RPBE gives tetragonal CsPb2Br5 (#140) a calculated E_g of 3.13 eV. When CsPb2Br5 (I4/mcm) is measured, the optical gap is 3.26 eV (tetragonal, powder, UV-visible absorption spectroscopy). hybrid DFT (HSE06) predicts that hexagonal Ba4Ge3S9Cl2 (#173) (r2SCAN+rVV10 optimized structure) has a calculated E_g of 3.80 eV. Experimentally, it has a band gap of 2.91 eV (hexagonal). DFT (PBEsol) gives marcasite-type FeSe2 (Pnnm) a bulk modulus of 139 GPa. Experimentally, FeSe2 (Pnnm) has a bulk modulus of 114.1 GPa (marcasite-type orthorhombic, single crystal, 300 K, single-crystal X-ray microdiffraction in diamond anvil cell). HSE06+D3 predicts that Ca3Cr2Si3O12 (Ia-3d) has a local spin moment on Cr of 2.46 μB. rVV10 predicts that orthorhombic KIn(TeO3)2 (#62) has a cell volume per atom of 16.4 Å³/atom. Measurements on KIn(TeO3)2 (Pnma) find a volume of 16.01 Å³/atom (298 K, diffraction). DFT (PBEsol) predicts that triclinic FeGe(OH)6 (#1) has a bulk modulus of 94 GPa. Experimentally, FeGe(OH)6 (tetragonal stottite, P42/n) has a bulk modulus of 78.4 GPa (single crystal, 300 K, high-pressure single-crystal X-ray diffraction). r2SCAN+rVV10, corrected for spin-orbit coupling predicts that natrotantite (Na2Ta4O11) has a calculated E_g of 3.90 eV. Measurements on it find a band gap of 4.1 eV (powder, UV-vis diffuse reflectance). r2SCAN0 gives lillianite (Pb3Bi2S6) (remark: it relaxed far from the starting structure) a cell volume per atom of 26.1 Å³/atom. As measured, it has a volume of 25.89 Å³/atom (diffraction). r2SCAN+rVV10 gives zincblende copper(I) bromide an elastic stiffness constant C33 of 61.0 GPa, an elastic stiffness constant C44 of 15.9 GPa and an elastic stiffness constant C66 of 15.9 GPa. Experimentally, CuBr (F-43m) has a C44 of 14.7 GPa. HSEsol, Reuss's bound, as under hydrostatic pressure gives CaTiSiO5 (C2/c) a bulk modulus of 136 GPa. Experiment gives CaTiSiO5 (C2/c) a bulk modulus of 131.4 GPa (titanite structure, A2/a, isothermal, high-pressure phase, fit to data above 3.6 GPa, K' fixed at 4, high-pressure X-ray diffraction). vdW-DF-cx gives B1 hafnium nitride an elastic stiffness constant C33 of 645 GPa, an elastic stiffness constant C44 of 117 GPa and an elastic stiffness constant C66 of 117 GPa. When it is measured, the C44 is 150 GPa (rock salt). LAK gives GaF3 (R-3c) a calculated minimum vertical gap between the valence and conduction bands of 6.19 eV. In experiments on it, the band gap is 9.8 eV. r2SCAN+D3 gives monoclinic molybdenum sesquisulfide (Mo2S3) (#11) a local spin moment on Mo of 0.10 μB. SCAN gives CdO (Fm-3m) a unit-cell parameter a of 4.699 Å. Experimentally, it has a = 4.7 Å. DFT (PBEsol) predicts that Fe2CoGa (F-43m) has a local spin moment on Fe of 2.53 μB and a local spin moment on Co of 1.05 μB. PBE+D3 predicts that BaHo2CuO5 (Pnma) (remark: 4f moments left out) has a local spin moment on Cu of 0.54 μB.